First-principles data

We ran PBE+rVV10L on a 2D sheet of SnZrTe₄ (biaxially strained in plane by +3%) and found that its work function φ is 5.5 eV.
We ran HSE06@PBE on rhombohedral perovskite BiAlO₃ and found that its calculated E_gap is 4.2 eV.
We ran DFT-LDA on Lu₂MnAlO₆ (space group P4/mmm) and found that its enthalpy of formation is -3.2 eV atom⁻¹.
When SrCdF₄ (space group R-3m) is calculated with MACE-MPA-0 (machine-learned potential), the atomic volume is 15 Å³/atom.
When CuAu-ordered Ga₀.₅Al₀.₅N (space group P-4m2) (-2% axial strain in the [001] direction) is calculated with revPBE+D3(BJ), the ΔE vs. the undeformed cell is 2.177 meV/atom and the σ (uniaxial, tension positive) is -3.110 GPa.
When Y3Sc2InN6 (space group Cm) is calculated with GGA-PBEsol, the a is 14.46 angstrom, the lattice constant b is 3.337 angstrom, the c lattice constant is 6.658 angstrom, the ρ is 5.909 g/cm³, the average nearest-neighbor distance is 2.282 angstrom and the lattice parameter β (conventional cell) is 103.6 degrees.
Experimentally, Hf2SSe3 (alloy, P-3m1) has a band gap of 1.35 eV (300 K, optical absorption edge). We ran GLLB-SC on Hf2SSe3 (space group P3m1) and found that its calculated minimum direct band gap is 1.951 eV.
We ran AM05 on TaNbCo4 (space group R-3m) and found that its electronic DOS in a window of about ±0.4 eV centered on the Fermi energy is 1.466 states/eV per atom, its spin polarization around the Fermi energy is -2.68 % and its maximum local spin moment is 0.125 Bohr magnetons.
We ran SevenNet-0 (machine-learned potential) on Ru₁₁Rh (space group Pmm2) and found that its enthalpy of formation is 0.0 eV atom⁻¹.
When AuCu3-type YSn₃ (-3.6% axial strain in the [111] direction) is calculated with r²SCAN (remark: doubtful), the electronic DOS in a window of about ±0.2 eV centered on the Fermi energy is 0.462 states/eV per atom.
We ran PET-OMAD-S+D3(BJ) (machine-learned potential) on a 2D sheet of tungsten(IV) selenide (biaxially strained in plane by -1.2%) and found that its ΔE vs. the undeformed cell is 3.814 meV/atom and its mean normal membrane stress (tension positive) is -1.664 N/m.
When unstrained Cu2O (Pn-3m) is measured, the volume is 12.96 Å³/atom (diffraction). When red copper oxide (space group Pn-3m) ((111) plane strained biaxially by +1.2%) is calculated with rigid-ion Morse (force field), the atomic volume is 13 Å³/atom.
We ran GGA-PBE on ordered PbS₀.₇₅Se₀.₂₅ (space group R-3m) (at a pressure of 1.5 GPa) and found that its atomic volume is 27 Å³/atom.
When ScBN₂ (space group R3m) (constrained to the InBN₂ lattice) is calculated with GGA-PBE, the calculated minimum direct band gap is 2.596 eV.
When ordered Ge₀.₇₅Si₀.₂₅ (space group P-6m2) (-1% axial strain in the [0001] direction) is calculated with GGA-PBEsol, the atomic volume is 22 Å³/atom.
As measured, NaBr (Fm-3m) has a volume of 26.65 Å³/atom (305 K, diffraction). We ran AM05 on rock salt sodium bromide and found that its atomic volume is 27 Å³/atom.
We ran PET-MAD-S 1.6+D3(BJ) (machine-learned potential) on HgInGaTe₄ (space group Ama2) and found that its enthalpy of formation is -0.4 eV atom⁻¹.
We ran GGA-PBEsol on Sr2ZrRuO6 (space group Amm2) (at 2 GPa) and found that its atomic volume is 13 Å³/atom.
When platinum monosilicide (space group Pmmn) (constrained to the NiSi lattice) is calculated with GGA-PBEsol, the electronic DOS in a window of about ±0.2 eV centered on the Fermi energy is 0.099 states/eV per atom.
When CuIn3As2Se2 (space group P-4m2) is calculated with LDA+SOC, the calculated E_gap is 0.0 eV.
We ran SevenNet-0 (machine-learned potential) on zinc silicon nitride (space group P-6m2) (remark: doubtful: it includes the strain energy of another functional's geometry) and found that its enthalpy of formation is 0.3 eV atom⁻¹.
We ran PET-OMat-S (machine-learned potential) on ordered GaAs₀.₅Sb₀.₅ (space group P3m1) and found that its atomic volume is 27 Å³/atom.
When Ge₃C (space group P3m1) is calculated with MACE-MPA-0 (machine-learned potential), the enthalpy of formation is 0.5 eV atom⁻¹.
We ran GGA-PBE on Na₄CaCS (space group P-6m2) (+4.5% shear deformation between [11-20] and [0001]) and found that its ΔE vs. the undeformed cell is 0.955 meV/atom and its stress in shear is 0.214 GPa.